Compound, Symmetry, Case, Functional, Remark, Volume [Å³/atom], experiment
CuAl3P2S2, P-4m2, -, PBEsol+U+SOC, -, 19.4, -
Cu2ZnPbS4, I-42m, -, r2SCAN, -, 20.6, -
Pb4SnS3Se2, I4/mmm, -, LDA, -, 25.3, -
ReGe, P2_13, -, PET-OMat-S (machine-learned potential), -, 15.1, -
Nb2Ru, P-3m1, -, PBEsol, -, 16.0, -
AgNCO, P2_1/m, -, rev-vdW-DF2, doubtful: it relaxed to a cell whose proportions differ from the given one's by over 8%, 15.4, volume = 14.89 Å³/atom (diffraction)
Ti4Si3O, Cmmm, -, HSE12s, -, 14.8, -
Cu6AlSn, P-6m2, -, PBEsol, -, 12.9, -
Ca2FeO3Cl, P4/nmm, -, r2SCAN, -, 14.4, volume = 14.44 Å³/atom (diffraction)
TiGeO4, P21/c, -, PBEsol, -, 9.9, -
Pb6SiO8, F-43m, -, PBEsol, -, 19.7, -
Sr4Zr3O10, I4/mmm, uniaxially strained by +2% along [100], HSE06, -, 14.9, -
Ta2O5, C2/m, -, PET-OMat-S (machine-learned potential), -, 18.6, Ta2O5 (Pmmm): volume = 12.73 Å³/atom (diffraction)
Cd2CoC10N4O8H14Cl4, P-1, -, HSE06, -, 12.9, -
TaPt, Pmma, -, BEEF-vdW, -, 16.6, -
Ni3Sn4, C2/m, uniaxially strained by -3.6% along [100], r2SCAN, -, 17.5, unstrained Ni3Sn4 (C2/m): volume = 17.86 Å³/atom (diffraction)
Zr5Ni2Pd, P-4m2, -, GAM, -, 19.0, -
PtAuAg10, Cm, -, PET-MAD-S 1.6 (machine-learned potential), -, 17.3, -
Hf4Ru3Co, Pmmm, -, PBEsol, -, 16.1, -
α-CO, -, uniaxially strained by -1.2% along [001], rev-vdW-DF2, -, 21.0, -
chalcopyrite MgSiAs2, I-42d, -, PBEsol, -, 23.4, -
InGaAl6As8, Cm, -, SevenNet-l3i5+D3(BJ) (machine-learned potential), -, 23.5, -
Ca3AsBrCl2, P4/mmm, -, r²SCANh, -, 28.0, -
Ti4TaCu5, P4/mmm, -, PET-OMat-S (machine-learned potential), -, 14.5, -